[LDA] MnCo3 in P4/mmm: theoretical band gap = 0.00 eV
[PBEsol] AsNO in Cc, no. 9: shear modulus (Hill average) = 24.79 GPa, Young's modulus (Hill average) = 61.35 GPa, Poisson's ratio (Hill average) = 0.237, longitudinal speed of sound in a polycrystal = 4.333 km/s, transverse speed of sound in a polycrystal = 2.543 km/s
[PBEsol] InGaN2 in Cmmm: density of states within about 0.2 eV of the Fermi level = 0.576 states/eV per atom
[HSE06] SnTe in I4/mmm, on the lattice of PbTe: theoretical band gap = 0.46 eV; vs experimental value: unstrained SnTe (rock salt, Fm-3m): band gap 0.18 eV
[HSE06] Pd₃Al₅ in Pmmm, no. 47, at the lattice parameters of Ag₃Al₅: density of states within about 0.2 eV of the Fermi level = 0.273 states/eV per atom
[MACE-MPA-0 (machine-learned potential)] SrAlB₂O₆ in R3̄, no. 148: bulk modulus = 97 GPa
[r²SCAN+SOC] ScGe₃ in Cmcm, no. 63: density of states within about 0.2 eV of the Fermi level = 0.321 states/eV per atom
[PBEsol] HfFePd₆ in P4/mmm, no. 123, -0.8% biaxial strain parallel to (001): density of states within about 0.2 eV of the Fermi level = 0.517 states/eV per atom, spin polarisation near the Fermi level = -20.84 %, largest spin moment on one atom = 3.342 μB, magnetocrystalline anisotropy (positive for an easy axis) = 0.016 meV/atom, magnetocrystalline anisotropy per volume (positive for an easy axis) = 0.177 MJ/m³, orbital moment of the most magnetic element = 0.081 μB